Simulation summary

compound & symmetry & measured & method & remark & result \\
\hline
tetragonal CsPb2Br5 & I4/mcm & bulk modulus = 11.5 GPa (tetragonal layered, high-pressure diffraction) & MS2 & - & bulk modulus K 15 GPa \\
MnP-type NiSi & - & bulk modulus = 165 GPa (powder, 300 K, synchrotron X-ray diffraction in a diamond anvil cell) & AM05 & - & bulk modulus K 187 GPa \\
Al & Fm3̄m & shear modulus = 25 GPa (fcc, 298 K), Young's modulus = 70 GPa (fcc), Poisson's ratio = 0.33 (>99.5% pure), C11 = 108 GPa (fcc, single crystal, 298 K), C12 = 61 GPa (fcc, single crystal, 298 K) & revTPSS & - & effective isotropic shear modulus μ 36.5 GPa; tensile modulus (isotropic) 96.2 GPa; isotropic Poisson ratio ν 0.316; elastic stiffness coefficient c11 128 GPa; elastic stiffness coefficient c12 66.9 GPa; elastic stiffness coefficient c13 66.9 GPa \\
α-P₄S₃ & - & - & MS2 & - & calculated smallest direct band-gap energy Eg,dir 3.18 eV \\
Tl-2212 (Cu₂CaBa₂Tl₂O₈) & - & - & HSE & - & local spin moment on Cu 0.65 μB \\
TiBr₄ & Pa3̄ & formation enthalpy = -616.7 kJ/mol (298 K) & HSE & - & heat of formation -1.36 eV per atom \\
NaH₃Se₂O₆ & P2₁/c & - & B3LYP & - & lattice constant a 5.865 angstrom; lattice parameter b 5.221 angstrom; length of lattice vector c 11.715 angstrom; β angle 117.83 degrees \\
ZnTa2O6 & P42/mnm & - & GGA-PBEsol & - & heat of formation -2.58 eV per atom \\
Os₄CeP₁₂ & Im3̄ & bulk modulus = 150 GPa (filled skutterudite, LaFe4P12 type, x-ray diffraction) & optB86b-vdW & - & bulk modulus K 179 GPa \\
Ca3Cr2Si3O12 & Ia-3d & bulk modulus = 162 GPa (uvarovite, powder, isothermal, static compression) & r2SCAN0 & - & bulk modulus K 171 GPa \\
Al₂Li₃ & R3̄m & - & BLYP & - & volume per atom 16.6 Å³ per atom \\
Nd₃Te₄ & I4̄3d & - & GGA-PBE & - & heat of formation -1.43 eV per atom \\
WLi₂O₄ & R3̄ & formation enthalpy = -1603.7 kJ/mol (hexagonal, 298 K) & GGA-PBE & - & heat of formation -2.30 eV per atom \\
beta-MoMgO₄ & - & - & HSE06+D3 & D3 may have made this false & lattice constant a 10.206 angstrom; lattice parameter b 9.200 angstrom; length of lattice vector c 6.979 angstrom; β angle 107.08 degrees \\
antifluorite Rb₂O & - & formation enthalpy = -78.9 kcal/mol (marked doubtful in source) & GGA-PBEsol & - & heat of formation -0.97 eV per atom \\
marcasite-type RuP₂ & Pnnm & - & HSE06+D3 & - & heat of formation -0.90 eV per atom \\
Th₂Cu₃K₃S₇ & Cmcm & - & PBE0 & - & heat of formation -1.52 eV per atom \\
hambergite (Be₂BO₄H) & - & volume = 8.27 Å³/atom (diffraction) & revPBE+D3 & - & volume per atom 8.2 Å³ per atom \\
chalcopyrite GaCuS₂ & - & highest zone-centre phonon = 372 cm⁻¹ (chalcopyrite, Raman spectroscopy) & optB86b-vdW & without LO-TO splitting & highest-frequency Γ mode without LO–TO splitting 348 cm⁻¹ \\
Al₃Pt₂ & P3̄m1 & - & LDA & - & volume per atom 15.5 Å³ per atom \\
NaAl11O17 & P63/mmc & a = 5.59, c = 22.6 Å (β-alumina) & rVV10 & - & lattice constant a 5.667 angstrom; length of lattice vector c 22.811 angstrom \\
half-Heusler BiPdEr & - & a = 6.595 Å (300 K, powder X-ray diffraction) & vdW-DF2 & - & lattice constant a 6.890 angstrom \\
full-Heusler InTiNi₂ & - & - & r2SCAN+rVV10 & - & local spin moment on Ni 0.00 μB; local spin moment on Ti 0.00 μB \\
brownmillerite Fe₂Ca₂O₅ & - & - & LAK & in its own antiferromagnetic order & total magnetic moment per atom 0.00 Bohr magnetons per atom \\